Highest zone-center phonon (calculated without LO-TO splitting): theory against experiment

double perovskite Sr2CoTeO6
- calculated, r2SCAN+U: 724 cm⁻¹
- expt.: 753 cm⁻¹ (powder, 295 K, unpolarised Raman scattering)

LiAg3Ir2O6 (C2/m)
- calculated, r2SCAN meta-GGA: 618 cm⁻¹
- expt.: 701.3 cm⁻¹ (powder, Raman)

2H-WSe2 (P63/mmc)
- calculated, DFT (PBEsol): 306 cm⁻¹
- calculated, r2SCAN meta-GGA: 308 cm⁻¹
- calculated, PBE0: 321 cm⁻¹
- expt.: 310 cm⁻¹ (resonant Raman scattering)

MnPSe3 (R-3)
- calculated, r2SCAN+rVV10: 484 cm⁻¹
- expt.: 506 cm⁻¹ (rhombohedral layered, paramagnetic, 90 K, Raman spectroscopy)
- expt.: 506.3 cm⁻¹ (single crystal, 3.5 K, Raman scattering)

FeO (Fm-3m)
- calculated, MACE-MPA-0 (machine-learned potential): 231.3 cm⁻¹
- calculated, DFT (PBEsol): 272.8 cm⁻¹
- expt.: 320 cm⁻¹ (rock salt, inelastic neutron scattering)

alpha-HgI2 (P42/nmc)
- calculated, PBE+D3(BJ): 131.2 cm⁻¹
- calculated, r2SCAN+rVV10: 136 cm⁻¹
- expt.: 144 cm⁻¹ (red, single crystal, B1g mode; some weaker modes not observed, Raman)

cinnabar (HgS) (P3221)
- calculated, DFT (PBEsol): 326.4 cm⁻¹
- calculated, PET-OMAD-S (machine-learned potential): 328.7 cm⁻¹
- calculated, r2SCAN meta-GGA: 344.5 cm⁻¹
- expt.: 342 cm⁻¹ (Raman and infrared spectroscopy)
- expt.: 347.6 cm⁻¹ (cinnabar, powder, Raman spectroscopy)

m-ZrO2
- calculated, HSE06 hybrid DFT: 758 cm⁻¹
- calculated, r2SCAN meta-GGA: 748 cm⁻¹
- calculated, DFT (PBE): 721.6 cm⁻¹
- expt.: 757 cm⁻¹ (monoclinic, highest Raman-active mode, Raman spectroscopy)
- expt.: 753 cm⁻¹ (monoclinic, powder, Raman spectroscopy)

I2O5 (P21/c)
- calculated, r2SCAN+rVV10: 838 cm⁻¹
- calculated, r2SCAN+D4: 843 cm⁻¹
- calculated, r2SCAN meta-GGA: 845 cm⁻¹
- expt.: 834 cm⁻¹ (Raman spectroscopy)

CaC2 (I4/mmm)
- calculated, PET-OMAD-S (machine-learned potential): 1856 cm⁻¹
- calculated, r2SCAN meta-GGA: 1910 cm⁻¹
- calculated, DFT (PBEsol): 1862 cm⁻¹
- expt.: 1858 cm⁻¹ (Raman)
- expt.: 1860 cm⁻¹ (powder)
- expt.: 1864 cm⁻¹ (powder, Raman at room temperature)

α-AgGaO2 (R-3m)
- calculated, r2SCAN meta-GGA: 668.2 cm⁻¹
- calculated, DFT-LDA: 674.9 cm⁻¹
- calculated, DFT (PBEsol): 652.8 cm⁻¹
- expt.: 674 cm⁻¹ (3-layer polytype, powder, Raman)

chalcopyrite CuInS2 (I-42d)
- calculated, PBE0: 330 cm⁻¹
- calculated, DFT (PBEsol): 318.7 cm⁻¹
- calculated, r2SCAN meta-GGA: 319.9 cm⁻¹
- expt.: 328 cm⁻¹ (infrared spectroscopy)

BaMn2As2 (I4/mmm)
- calculated, r2SCAN meta-GGA: 239 cm⁻¹
- expt.: 230 cm⁻¹ (tetragonal ThCr2Si2-type, single crystal, 300 K, infrared reflectivity)

monoclinic CuMnO2
- calculated, r2SCAN meta-GGA: 683 cm⁻¹
- calculated, r2SCAN+U: 680 cm⁻¹
- expt.: 688.7 cm⁻¹ (powder, Raman scattering)

B1 PbS
- calculated, DFT (PBEsol): 70.68 cm⁻¹
- calculated, DFT (PBE): 43.61 cm⁻¹
- calculated, r2SCAN meta-GGA: 42.21 cm⁻¹
- expt.: 65 cm⁻¹ (at 300 K)
- expt.: 65.04 cm⁻¹ (300 K, zone-centre TO phonon)

NaYbSe2 (R-3m)
- calculated, DFT (PBE): 182.4 cm⁻¹
- calculated, DFT (PBEsol): 187.2 cm⁻¹
- expt.: 172.8 cm⁻¹ (single crystal, 3.3 K, Raman)